Computed values

Au2AsPO8 in C2 | r2SCAN meta-GGA (remark: doubtful: two programs disagree under PBEsol) | lattice parameter a 7.864 Å | b-axis lattice constant 5.790 Å | mean nearest-neighbor separation 1.682 Å | distance from arsenic to the closest atom in its first coordination shell 1.695 Å | maximum distance from As to its first-shell neighbors 1.701 Å
Cl$_2$F$_2$La$_2$Se in R$\bar{3}$m, #166, -2.4% uniaxial strain along [1-100] | DD-r2SCANH+SOC | theoretical band gap E$_g$ 4.47 eV
Ba$_3$Nb$_2$O$_9$Sr in P$\bar{3}$m1, #164, -4.5% biaxial strain in the (10-10) plane | r2SCAN meta-GGA | volume per atom 14.9 Å3/atom [observed: unstrained Ba3Nb2O9Sr (P63/mmc): volume 16.33 Å³/atom (diffraction)]
PtS$_6$SnZr in P3m1, #156 | rVV10 | CBM effective mass 0.55 m₀